First-principles data

When C18H12 (space group C2/c) (at 0.5 GPa) is calculated with r²SCAN+D3(BJ), the volume is 9 Å³ per atom. When C18H12 (C2/c) at ambient pressure is measured, the volume is 9.49 Å³/atom (125 K, diffraction).
When SrNb6O16 (space group Amm2) is calculated with r2SCAN meta-GGA, the volume is 13 Å³ per atom.
We ran r2SCAN meta-GGA on SnZnCu₂S₃Se (space group Cc, No. 9) (+1% biaxial strain in the (001) plane) and found that its volume is 21 Å³ per atom.
We ran MACE-MPA-0 (machine-learned potential) on KHgTe (potassium mercury telluride) (space group C2/m, No. 12) and found that its volume is 37 Å³ per atom.